| Formula | Symmetry | Case | Method | Remark | Result | experiment |
|---|---|---|---|---|---|---|
| MoSTe | No. 8 | Va_S× defect (site 2 of 3), 27-atom cell, from the pure elements | DFT (LDA) | doubtful: it includes the strain energy of another functional's geometry | formation enthalpy 3.46 eV | - |
| Cd₄SeTe₃ | No. 156 | S_Te defect (site 1 of 3), 1 in 12 | DFT-PBE | - | cell length a 4.582 Å; lattice parameter c 14.98 Å; average of the 4 shortest interatomic distances from the doping site 2.629 Å; per-atom volume change ΔV/V0 -2.042 % | - |
| Cd₃Se₂Te | No. 36 | - | DFT-r2SCAN | - | cell length a 4.443 Å; b-axis lattice constant 23.05 Å; lattice parameter c 7.248 Å; crystallographic density Dx 5.573 g/cc; avg. NN distance rNN 2.687 Å; minimum interatomic distance 2.656 Å | - |
| K₂NaCsCl₄ | No. 38 | - | DFT-r2SCAN | - | volume 32.6 A^3/atom | - |
| rock-salt ZrN | Fm-3m | (001) surface, 11.5 Å film | DFT-PBE | - | avg. NN distance rNN 2.248 Å; distance between the top and bottom atomic planes of the slab 9.297 Å; minimum interatomic distance 2.180 Å | - |
| Mo₃B₂(100) | No. 127 | 9.0 Å film | DFT-r2SCAN | - | work function Φ 4.43 eV | - |
| cubic strontium titanium oxide | - | Va_Sr× defect, 40-atom cell, from the pure elements | SevenNet-0 (machine-learned potential) | - | formation enthalpy 7.80 eV | - |
| WHfO₄(101) | No. 123 | 5.7 Å film | DFT-PBE | - | work function Φ 3.75 eV | - |
| In₄PSbAs₂ | No. 25 | - | PET-OMat-S (machine-learned potential) | - | modulus of rigidity (Hill average) 24.69 GPa; VRH-averaged elastic modulus E 62.92 GPa; highest Gamma-point phonon wavenumber of the calculated cell 284.3 cm-1; enthalpy of mixing ΔH_mix from the Pmm2 end members In₄PSb₃ and In₄PAs₃ 5.575 meV per atom; ν (Hill average) 0.274; theoretical Vickers hardness (Hv, empirical model) 3.728 GPa | - |
| CaKCO₃F(11-20) | No. 187 | 5.2 Å film | DFT-r2SCAN | - | electron affinity 1.30 eV | - |
| aluminum trifluoride | No. 63 | Va_F× defect (site 4 of 4), 24-atom cell, F-rich | DFT-PBE | - | formation enthalpy 6.65 eV | - |
| VWO₄(100) | No. 65 | 6.6 Å film | DFT-PBE | - | density of electronic states g(E) within roughly 0.2 eV on either side of the Fermi level 0.295 states/eV per atom; spin polarisation of the electronic states near the Fermi level 48.22 %; highest spin magnetic moment among all atomic sites 1.004 μ_B | - |
| tetragonal silver indium diselenide(110) | - | 6.6 Å film | PET-MAD-S 1.6+D3(BJ) (machine-learned potential) | - | surface energy γ 0.47 J/m2 | - |
| hcp iron | - | - | DFT-PBEsol | - | density of electronic states g(E) within roughly 0.2 eV on either side of the Fermi level 1.132 states/eV per atom; mean Fermi velocity ⟨vF⟩ 3.924 10⁵ m/s | - |
| AlInN₂(110) | No. 122 | 10.0 Å film | rev-vdW-DF2 | doubtful: it includes the strain energy of another functional's geometry | surface energy γ 2.01 J/m2 | - |
| tetragonal SiS2 | I-42d | (110) surface, 9.5 Å film | MS2 | doubtful: it includes the strain energy of another functional's geometry | surface energy γ 0.70 J/m2 | - |
| NbTiBa₂O₆ | No. 123 | Hᵢ× defect, 30-atom cell, from the pure elements | revPBE | doubtful: it includes the strain energy of another functional's geometry | formation enthalpy 1.76 eV | - |
| GaBSb₂(11-20) | No. 156 | 7.9 Å film | PBE+D3 | doubtful: it includes the strain energy of another functional's geometry | surface energy γ 0.50 J/m2 | - |
| graphite (carbon) | No. 194 | - | r2SCAN+rVV10 | - | volume 8.6 A^3/atom | volume = 8.82 Å³/atom (diffraction) |
| silver nitrite | No. 44 | freestanding sheet, 1 layer | r2SCAN+D3(BJ) | - | E_f -0.01 eV/atom | - |
| Mn₆NdSi₃Ge₃ | No. 156 | - | MACE-MPA-0 (machine-learned potential) | - | volume 14.3 A^3/atom | - |
| Cs₂Ge₂I₃Br₃ | No. 8 | - | DFT (LDA) | - | crystallographic density Dx 4.860 g/cc; avg. NN distance rNN 2.912 Å; cell length a 7.957 Å; b-axis lattice constant 7.925 Å; lattice parameter c 11.18 Å; β (conventional cell) 90.83 deg | - |
| Sn₄S₅Te₂Se | No. 8 | - | PET-OMat-S (machine-learned potential) | - | volume 27.4 A^3/atom | - |
| GeSiO₄ | No. 113 | Sn_Ge defect, 1 in 4 | PBE+D3(BJ) | doubtful: it includes the strain energy of another functional's geometry | substitution energy 0.67 eV | - |